First-principles data

GaTlNa2Se6 in Cm
functional: r2SCAN
frequency of the lowest Γ-point optical mode (negative values denote imaginary frequencies): -26.89 1/cm

PbMg3K2P4 in C222
functional: PET-OMat-S (machine-learned potential)
heat of formation: -0.4 eV/atom

Al2CdO4 in P-42m
functional: PBEsol
remark: doubtful: two programs disagree under PBEsol
birefringence (ne − no): 0.046

Ta2PtAg3 in R-3m
functional: PET-MAD-S 1.6 (machine-learned potential)
bulk modulus B: 184 GPa

SnCuBa in Imm2
functional: r2SCAN
heat of formation: -0.4 eV/atom

Ru5Ni in P-6m2, +2.4% uniaxial strain along [1-100]
functional: PBEsol
mean atomic volume: 13 Å³ per atom

BaS2 in Immm, +2.4% biaxial strain in the (010) plane
functional: HSE06
maximum first-shell bond length around sulfur: 2.089 angstrom
ε⊥ (normal to the (010) plane): -1.751 %

Zn2ScMg in Fm-3m
functional: r2SCAN
λe-ph: 0.262
conduction-electron mean free path at 300 K: 13.10 nm

Cu4ZnLa in F-43m
functional: PBEsol
frequency of the lowest Γ-point optical mode (negative values denote imaginary frequencies): 97.76 1/cm
λe-ph: 0.469
conduction-electron mean free path at 300 K: 4.191 nm

MgSnP2O8 in C2/m
functional: LDA
remark: doubtful: it includes the strain energy of another functional's geometry
heat of formation: -2.6 eV/atom

YSc2Rh3Ni3In3 in Imm2
functional: PBEsol
bulk modulus B: 141 GPa

CaRb2Br2I2 in I4/mmm
functional: HSE06
crystal density: 3.434 g cm⁻³
average distance from each atom to its closest neighbor: 3.163 angstrom
unit-cell parameter a: 5.674 angstrom
lattice parameter c: 18.76 angstrom
mean Br–neighbor distance (2 nearest neighbors): 2.837 angstrom

ZrCl3Br in Pmn21, cell parameters taken from SnCl3Br
functional: HSE06+D3(BJ)
frequency of the lowest Γ-point optical mode (negative values denote imaginary frequencies): 36.87 1/cm

PtPdBa2Te2 in Pc
functional: HSE06
mean atomic volume: 29 Å³ per atom

Mn3Nb2Sc in P4/mmm, under 2 GPa pressure
functional: HSE06
remark: doubtful: the run may have ended in a false, metastable or unconverged electronic or spin state; without LO-TO splitting
highest phonon wavenumber at q = 0 (without LO–TO splitting): 300 1/cm

GaMo2C MAX phase, +1% uniaxial deformation along [1-100]
functional: r2SCAN
lattice parameter c: 13.02 angstrom
crystal density: 8.548 g cm⁻³
average distance from each atom to its closest neighbor: 2.272 angstrom
minimum first-shell distance around C: 2.113 angstrom
maximum first-shell bond length around carbon: 2.122 angstrom
strain averaged over the two transverse directions: -0.274 %
measured: unstrained GaMo2C (P63/mmc): a = 3.01, c = 13.18 Å (powder), density = 8.79 g/cm³ (theoretical density from lattice parameters)

PdRh3 in P-6m2
functional: AM05
heat of formation: 0.1 eV/atom

InSb-IV in Cmcm, +2.4% uniaxial deformation along [001]
functional: PBEsol
remark: without LO-TO splitting
highest phonon wavenumber at q = 0 (without LO–TO splitting): 138 1/cm
measured: unstrained InSb (zinc blende, F-43m): highest zone-centre phonon = 180 cm⁻¹ (Raman spectroscopy)

GaAgCs2F6 in Fm-3m
functional: PBEsol
average high-frequency dielectric constant: 2.729
long-wavelength index of refraction (isotropic average): 1.652
birefringence (ne − no): 0.000

AlGa2AgLa in I-4m2
functional: HSE06
remark: without LO-TO splitting
highest phonon wavenumber at q = 0 (without LO–TO splitting): 261 1/cm

IrEuGe2 in R-3m
functional: HSE06
total magnetic moment per atom: 1.7 μB per atom

Ga2AlZn3Y3La3 in Imm2
functional: MACE-MPA-0 (machine-learned potential)
frequency of the lowest Γ-point optical mode (negative values denote imaginary frequencies): 38.21 1/cm

open-framework Si (Si24) in Cmcm, +1.12% shear strain between [010] and [001]
functional: spline MEAM (force field)
frequency of the lowest Γ-point optical mode (negative values denote imaginary frequencies): 67.98 1/cm

CsLiMgS2 in I-4m2
functional: MACE-MPA-0+D3(BJ) (machine-learned potential)
frequency of the lowest Γ-point optical mode (negative values denote imaginary frequencies): 62.76 1/cm